Simulation summary

Pb3Si5 [R3m] was studied in MACE-MPA-0 (machine-learned potential), where its C$_{44}$ equals 19.99 GPa, its Poisson's ratio (Hill) equals 0.342, its speed of sound (longitudinal, polycrystalline) equals 3.919 km/s, its polycrystalline transverse sound velocity equals 1.920 km/s and its Debye characteristic temperature from elastic data equals 211.9 K.

Within HSE06+D3(BJ), LuSbI$_{6}$ [C2] (ε$_{biax}$ = +2% in the (001) plane, all other strains zero) is found to have a calculated minimum direct energy gap of 3.146 eV, a ΔE vs. the undeformed cell of 3.790 meV/atom and an average in-plane normal stress (+ tensile, − compressive) of 0.737 GPa.

In$_{3}$P$_{2}$N [I$\bar{4}$m2] was studied in TM, where its cell volume per atom equals 21.7 Å3/atom.

Ni$_{5}$Sn [Cmmm] was studied in r²SCAN, where its cell volume per atom equals 11.9 Å3/atom.

Hf$_{2}$TaN [Cmmm] was studied in HISS (remark: doubtful), where its Fermi velocity averaged over the Fermi surface equals 5.671 10⁵ m/s.

Sc$_{3}$In$_{3}$GaN$_{7}$ [R3m] was studied in r²SCAN, where its density equals 6.598 g/cm3, its nearest-neighbor distance averaged over all atoms equals 2.245 Å, its cell length a equals 3.215 Å, its length of lattice vector c equals 54.59 Å and its mean Ga-site bond distance (CN = 6) equals 2.191 Å.

TiNi$_{3}$ [Fmmm] was studied in EAM (force field), where its cell volume per atom equals 12.2 Å3/atom. Experimentally, TiNi3 (P63/mmc) has a volume of 11.67 Å³/atom (diffraction).

SrPdCuGe₂ [I-4m2] (at 16 GPa) was studied in GGA-PBEsol, where its softest optical mode frequency at q = 0 (negative if unstable) equals 68.78 1/cm.

Within MACE-MPA-0 (machine-learned potential), InCoCu$_{2}$Sn$_{8}$ [I4/mmm] is found to have a cell volume per atom of 24.3 Å3/atom.

Zr5Sn [Cmmm] was studied in r²SCAN, where its softest optical mode frequency at q = 0 (negative if unstable) equals 103.1 1/cm.

Within vdW-DF-C09, Cu3O [P6322] is found to have a formation enthalpy of -0.22 eV atom⁻¹.

Y$_{2}$HfTi$_{3}$Ir$_{4}$ [C222] (uniaxially strained by -0.8% along [100]) was studied in r²SCAN, where its cell length a equals 6.008 Å, its b equals 10.83 Å, its length of lattice vector c equals 6.077 Å, its density equals 10.66 g/cm3, its nearest-neighbor distance averaged over all atoms equals 2.683 Å and its shortest center-to-vertex distance in the Hf coordination polyhedron equals 2.613 Å.

Within SevenNet-l3i5 (machine-learned potential), Li2CaOS [P4/mmm] is found to have a cell volume per atom of 14.8 Å3/atom.

Within PET-OMAD-S+D3(BJ) (machine-learned potential), InAl$_{3}$PSb$_{3}$ [R3m] (uniaxially strained by -3% along [11$\bar{2}$0]) is found to have a softest optical mode frequency at q = 0 (negative if unstable) of 35.55 1/cm.

Zr$_{2}$SnSe$_{3}$Te$_{3}$ [P3m1] was studied in r2SCAN+rVV10 (remark: without LO-TO splitting), where its top zone-centre optical mode equals 238 1/cm.

Within HISS, In3BN3P [P3m1] (+1% biaxial strain in the (11-20) plane) is found to have a cell volume per atom of 14.6 Å3/atom.